Simulation summary

| Formula | Space group | Case | Theory | Remark | Result | experiment |
|---|---|---|---|---|---|---|
| C₁₀H₂F₄O₂S | P1̄ | under 1 GPa pressure | PBEsol+D3(BJ) | - | calculated Eg (direct) 2.944 eV | - |
| W4Te5S3 | Cm | - | rVV10 | - | calculated Eg (direct) 1.002 eV | - |
| Ag2SiS3 | P21/c | +3% uniaxial strain along [010], other dimensions held | GW (G0W0 from r2SCAN) | - | calculated Eg (direct) 2.636 eV | - |
| ZrTi3O8 | Cm | - | TASK | - | calculated Eg (direct) 3.835 eV | - |
| C₃H₈ClNO₄ | P2₁/c | under 4 GPa pressure | PBE0 | - | calculated Eg (direct) 9.306 eV | - |
| PbHfS₃ | Pnma | - | HSE06 | - | calculated Eg (direct) 1.968 eV; energy relative to the Pm3̄m phase -197.3 meV atom⁻¹ | - |
| AuCl₃ | P2₁/c | under 8 GPa pressure | DD-r2SCANH | - | calculated Eg (direct) 1.998 eV | - |
| Ga2Al2NAs3 | P-4m2 | +2.25% biaxial strain in the (001) plane | N12-SX | - | calculated Eg (direct) 1.457 eV; median of the optical transition energies 5.285 eV | - |
| ordered Mg₀.₅Zn₀.₅O | C2/m | (001) biaxial strain, ε = -3% | HSE06 | - | calculated Eg (direct) 4.244 eV | Mg0.5Zn0.5O (alloy, P63mc): band gap = 4.5 eV (film) |
| CaGe₄O₉ | C2 | (010) biaxial strain, ε = -1% | HSE06 | - | calculated Eg (direct) 5.199 eV | - |
| thiourea (CH₄N₂S) phase VI | - | under 3 GPa pressure | DD-r2SCANH | - | calculated Eg (direct) 5.500 eV | - |
| Ga2F3 | C2/m | at 8 GPa | HSE06 | - | calculated Eg (direct) 3.600 eV | - |
| Cs₂Ag₂ZrSe₄ | C222 | - | GAM | - | calculated Eg (direct) 2.230 eV | - |
| CsHg₂TlTe₄ | I222 | - | DD-r2SCANH | - | calculated Eg (direct) 1.954 eV | - |
| HfSn₂S₂Se₄ | Cm | under uniaxial strain of +2.4% in the [010] direction, other dimensions fixed | rev-vdW-DF2 | - | calculated Eg (direct) 0.431 eV | - |
| C₅H₆N₂O₅ | P1̄ | (001) biaxial strain, ε = -2.4% | HSE06+D3(BJ) | - | calculated Eg (direct) 3.695 eV; hole effective mass mh* harmonically averaged over directions 2.164 m_0 | - |
| Li₂GeTe₃ | Imm2 | - | HSE06 | - | calculated Eg (direct) 0.744 eV | - |
| Cd₂Ge₂Sb₃P | C2 | - | HSE06 | - | calculated Eg (direct) 0.455 eV | - |
| LiVPtZn | F4̄3m | with the lattice vectors of LiNbPtZn | HSE12s | - | calculated Eg (direct) 0.624 eV | - |
| SiC | P3m1 | -2% uniaxial strain along [1-100] | HSE06 | - | calculated Eg (direct) 3.844 eV; median of the optical transition energies 8.967 eV; energy difference ΔE with respect to the unstrained lattice 6.575 meV atom⁻¹; uniaxial tensile stress (negative in compression) -10.20 GPa | unstrained SiC (cubic, F-43m): smallest direct gap = 6.0 eV (300 K) |
| Ba₂Ge₂AsP₃ | C2 | under uniaxial strain of +1.6% in the [001] direction, other dimensions fixed | HSE06 | - | calculated Eg (direct) 1.405 eV; energy difference ΔE with respect to the unstrained lattice 2.091 meV atom⁻¹; uniaxial tensile stress (negative in compression) 1.600 GPa | - |
| Ga₅H₉ | I4mm | - | HSE06+D3(BJ) | - | calculated Eg (direct) 3.289 eV; median of the optical transition energies 6.079 eV | - |
| Cd₃STe₂ | P3m1 | - | M06-SX | - | calculated Eg (direct) 1.012 eV | - |
| Ge2SnSi3C6 | P1 | - | r2SCAN | - | calculated Eg (direct) 1.540 eV | - |
| orpiment (As₂S₃) | - | under uniaxial strain of -3.6% in the [001] direction, other dimensions fixed | revM11 | - | calculated Eg (direct) 7.937 eV | unstrained As2S3 (phase not stated): smallest direct gap = 2.9 eV (single crystal, 10 K, strong direct-transition edge, optical absorption) |
| C₃H₆N₁₀O₃ | P1 | under 8 GPa pressure | optB88-vdW | - | calculated Eg (direct) 1.479 eV | - |
| C₂H₇N₃S₂ | P1̄ | under 3 GPa pressure | HSE06+D3(BJ) | doubtful: the cell may not be fully relaxed | calculated Eg (direct) 2.342 eV | - |
| ZrSnPt₂Se₈ | P1 | (001) biaxial strain, ε = -2% | GW (G0W0 from r2SCAN) | - | calculated Eg (direct) 1.249 eV | - |
| wurtzite ZnPo | - | - | HSE06 | - | calculated Eg (direct) 0.426 eV; hole effective mass mh* harmonically averaged over directions 0.076 m_0; Voigt–Reuss–Hill shear modulus 18.64 GPa; Young's modulus (Voigt–Reuss–Hill average) 48.44 GPa; ΔE relative to the ZB phase 7.58 meV atom⁻¹; VRH Poisson's ratio 0.299 | - |
| BaSnV2O8 | P-3m1 | - | HSE06 | - | calculated Eg (direct) 4.931 eV | - |
| HgSnSeTe | P6₃mc | under 1.5 GPa pressure | N12-SX | - | calculated Eg (direct) 0.746 eV; median of the optical transition energies 3.396 eV | - |
| 4H-ZnS | P63mc | started as P63mc | HISS | - | calculated Eg (direct) 3.959 eV | band gap = 3.85 eV (4H) |